CsCa2Cl5 [I4/mcm, no. 140] was studied in HSE06, where its computed minimum direct energy gap equals 6.46 eV.
Within HSE06, PtIBr [P21/c, no. 14] is found to have a computed minimum direct energy gap of 2.42 eV and a computed energy gap including spin-orbit interaction of 2.21 eV.
Li4TiS4 [Cmcm, no. 63] was studied in HSE06, where its computed minimum direct energy gap equals 3.40 eV.
Within r²SCAN, PtAuF6 [C2/m, no. 12] is found to have a computed minimum direct energy gap of 0.87 eV.
Within HSE06, ZnGa2SnAs4 [I-4, no. 82] is found to have a computed minimum direct energy gap of 0.88 eV.
Zn3In2S6 [P3m1, no. 156] was studied in HSE06, where its computed minimum direct energy gap equals 1.14 eV. When Zn3In2S6 (P3m1) is measured, the band gap is 2.8 eV (optical absorption).
Within r²SCAN, Al2SiO2N2 [Pm, no. 6] is found to have a computed minimum direct energy gap of 3.40 eV. When Al2SiO2N2 (beta-sialon, P63/m) is measured, the band gap is 5.0 eV (ceramic).
Within HSE06, Hg4O2BrF [P1, no. 1] is found to have a computed minimum direct energy gap of 1.73 eV.
RbCoO2 [Cmcm] was studied in r²SCAN, where its computed minimum direct energy gap equals 1.11 eV.
Na3TlAg2O6 [C2/m, no. 12] was studied in HSE06, where its computed minimum direct energy gap equals 2.29 eV.
YCuTe2 [P3m1, no. 156] was studied in r²SCANh, where its computed minimum direct energy gap equals 2.20 eV and its mass per unit volume equals 5.98 g cm⁻³.
Within HSE06, AgI3 [R-3m, no. 166] is found to have a computed minimum direct energy gap of 0.74 eV.